r²SCAN gives zinc pyroarsenate (Zn₂As₂O₇) in C2/m (biaxially strained by +2% in the (010) plane) a V/N of 12.1 Å^3/atom. Experimentally, unstrained Zn2As2O7 (C2/c) has a volume of 12.13 Å³/atom (240 K, diffraction).

LDA predicts that AlGa₂InN₆Y₂ in P1 (+1.5% [001] uniaxial strain, lateral dimensions fixed) has an average distance from each atom to its closest neighbor of 1.984 angstrom, a shortest bond length from Y to its first coordination sphere of 2.221 angstrom and a maximum first-shell Y–neighbour separation r_max of 2.335 angstrom.

GGA-PBE gives LiMoP2O8 in P21/c (-4.5% uniaxial strain along [100]) a V/N of 12.2 Å^3/atom.

GFN1-xTB (tight binding) predicts that open-framework elemental silicon (Si24) (under 4 GPa) has a V/N of 22.6 Å^3/atom. As measured, Si (Fd-3m) at ambient pressure has a volume of 20.02 Å³/atom (300 K, diffraction).

MACE-MPA-0 (machine-learned potential) gives rock-salt ScS in Fm-3m a bulk modulus B of 105 GPa.

LDA predicts that ordered HgS₀.₅Se₀.₅ in P3m1 (biaxially strained by +1.2% in the (0001) plane) has a V/N of 26.8 Å^3/atom.

rev-vdW-DF2 gives tungsten rhenium telluride (WReTe₄) in P-6m2 a V/N of 25.7 Å^3/atom.

GGA-PBEsol predicts that gold scandium oxide (AuScO₂) in P6₃/mmc (biaxially strained by +1.5% in the (0001) plane) has a lattice parameter a of 3.261 angstrom, a unit cell dimension c of 12.02 angstrom, a theoretical density of 8.220 g/cm3, a maximum first-shell O–neighbour separation r_max of 2.119 angstrom and a relative change in the (0001) interplanar spacing of -0.915 %.

LDA predicts that AsBInN in R3m has a minimum optical phonon frequency ω_min at the Γ point (imaginary modes negative) of 106.6 cm-1.

PBEsol+D3 predicts that thallium thiogallate (TlGaS₂) in P-6m2 has a calculated band gap E_g of 0.22 eV. Experimentally, TlGaS2 (monoclinic layered, C2/c) has a band gap of 2.46 eV (300 K).

r²SCAN predicts that intermetallic PdCo₃ in R-3m has a total magnetic moment per atom of 1.52 μB per atom.

PET-OMat-S (machine-learned potential) predicts that ordered Ge₀.₇₅Si₀.₂₅ in P3m1 (biaxially strained by +1.5% in the (0001) plane) (remark: without LO-TO splitting) has a top zone-centre optical mode of 376 cm-1.

PET-OMAD-S (machine-learned potential) predicts that yttrium scandium phosphide (YSc₃P₄) in R-3m (remark: without LO-TO splitting) has a top zone-centre optical mode of 353 cm-1.

LDA gives tin(II) oxide (SnO) in Pmn2₁ a conduction-band effective mass of 0.30 m_0.

r²SCAN predicts that As₃N₅ in Imm2 has a conduction-band effective mass of 0.26 m_0.

GGA-PBEsol predicts that CoNi4Cu5 in P-6m2 (-2.25% biaxial strain in the (0001) plane) (remark: doubtful) has an average DOS within approximately ±0.2 eV of the Fermi level of 1.077 states/eV per atom, an E_strain of 18.00 meV/atom and a mean biaxial stress (tension positive) of -11.45 GPa.